With DFT-PBEsol, we obtain for wurtzite BAs in P63mc (+2.4% biaxial strain in the (0001) plane, other dimensions held) a static k value of 10.0.

With DFT-PBEsol, we obtain for lithium hydride in Fm-3m (+2% biaxial strain in the (001) plane, other dimensions held) a static k value of 15.2. When unstrained LiH (Fm-3m) is measured, the static permittivity is 12.9 (298 K, 7Li isotope).

With PBE+D3(BJ), we obtain for Ge2CO2 in I-4m2 (-3% biaxial strain in the (001) plane) a static k value of 8.5.

With DFT-PBEsol, we obtain for aluminum phosphate in I-4 a static k value of 3.8. In the lab, AlPO4 (phase not stated) shows a static permittivity of 3 (microwave dielectric ceramic).

Calculations on calcium tellurate in Cmcm with DFT-PBEsol yield a static k value of 10.0.

Calculations on KHF2 in I4/mcm with DFT (LDA) yield a static k value of 5.2.

With DFT-PBEsol, we obtain for Al4GaSb5 in Imm2 (remark: doubtful) a static k value of 14.4.

With revPBE, we obtain for AlGaP2 in P3m1 a static k value of 11.5.

Calculations on LuSi2NbO8 in I-4m2 with DFT-PBEsol yield a static k value of 13.7.

With DFT-PBEsol, we obtain for Al3GaN4 in Pm-3m (+1.5% biaxial strain in the (001) plane) a static k value of 27.0.

Calculations on GaScN2 in P3m1 with DFT-PBE yield a static k value of 13.3.

With DFT-r2SCAN, we obtain for rock-salt LiCl in Fm-3m (+2% biaxial strain in the (001) plane, other dimensions held) a static k value of 15.9. As measured, unstrained LiCl (rock salt, Fm-3m) has a static permittivity of 11.86.

With DFT-PBEsol, we obtain for HfZrO4 in P-4m2 (+0.8% biaxial strain in the (001) plane) a static k value of 79.3. Experiment gives Hf0.5Zr0.5O2 (orthorhombic Pca2_1 (ferroelectric), Pca21) a static permittivity of 32 (film, 10 nm, 300 K, capacitance-electric field measurement).

With r2SCAN+D3(BJ), we obtain for Janus SnSSe a static k value of 14.8.

Calculations on FeMgZnH6 in F-43m with DFT-PBEsol yield a static k value of 36.6.

Calculations on MoSeTe in P-6m2 (+1% biaxial strain in the (0001) plane) with PBE+D3(BJ) (remark: doubtful) yield a static k value of 18.0.

Calculations on SnGeC14 in P-4m2 with DFT-PBE yield a static k value of 7.9.

Calculations on Al4AsSb3 in I-42m (-2.4% biaxial strain in the (001) plane) with DFT-PBEsol (remark: doubtful) yield a static k value of 12.9.

With DFT-PBE, we obtain for BeLiP in P4/nmm a static k value of 15.2.

Calculations on zinc-blende beryllium selenide with DFT-PBE yield a static k value of 7.8.

With DFT-PBEsol, we obtain for B3PAsSb in Cm (remark: doubtful) a static k value of 10.9.

With DFT-PBEsol, we obtain for ScGaAlN3 in I4mm (-3% biaxial strain in the (001) plane) (remark: doubtful) a static k value of 48.1.

With DFT-PBEsol, we obtain for GaAl2As3 in P3m1 (remark: doubtful) a static k value of 13.1.

Calculations on monoclinic lithium carbonate (-0.75% biaxial strain in the (100) plane) with DFT-PBE yield a static k value of 5.4. When unstrained Li2CO3 (C2/c) is measured, the static permittivity is 4.9 (291 K, at 200 kHz).